SiGa [F-43m]
functional: DFT (r2SCAN)
remark: doubtful
average nearest-neighbor distance ⟨dNN⟩: 2.424 Å
minimum pair distance r_min around Ga sites: 2.424 Å

anti-NiAs-type niobium(III) nitride
functional: MACE-MPA-0 (machine-learned potential)
bulk modulus K: 403 GPa
observed: NbN (hexagonal epsilon-NbN, P63/mmc): bulk modulus 373.3 GPa (ceramic, 300 K, ultrasonic interferometry)

Mg3N2O8 [P21/c]
functional: PBE0
calculated band-gap energy: 7.87 eV

CuAlSi2O6 [C2/c]
functional: LDA+U
calculated band-gap energy: 3.00 eV

Ge3N4 (trigermanium tetranitride) [I-43d, No. 220]
functional: DFT (PBE)
remark: without LO-TO splitting
ω_max(Γ): 808 cm-1
observed: Ge3N4 (Fd-3m): highest zone-centre phonon 854 cm⁻¹ (polycrystal, Raman)

corundum-type dititanium trioxide, (0001) biaxial strain, ε∥ = +3%, ε⊥ = 0
functional: DFT (PBEsol)
average nearest-neighbor distance ⟨dNN⟩: 2.052 Å
minimum distance from O to its nearest neighbors: 2.052 Å
first-shell O bond distance (max.): 2.083 Å

ordered PbS0.25Se0.25Te0.5 [Pmm2, No. 25], ε_biax = -1.6% in the (001) plane
functional: PET-MAD-S 1.6 (machine-learned potential)
strain energy per atom: 3.986 meV per atom
mean biaxial stress (tension positive): -1.272 GPa

InNa7O4 [P2/m]
functional: DFT (PBE)
ΔHf: -0.93 eV per atom

AsCaHgI [Pmm2, No. 25]
functional: DFT (PBEsol)
bulk modulus K: 19 GPa

CNNbZr [P4/mmm, No. 123], external pressure of 12 GPa
functional: DFT (LDA)
density of states at the Fermi energy: 0.337 states/eV per atom
⟨vF⟩: 8.130 10⁵ m/s

Nb3W2 [Fmmm, No. 69]
functional: DFT (PBEsol)
first-shell W bond distance (max.): 3.205 Å

Al5Co2Cu3 [P4/mmm, No. 123]
functional: DFT (r2SCAN)
ΔHf: -0.35 eV per atom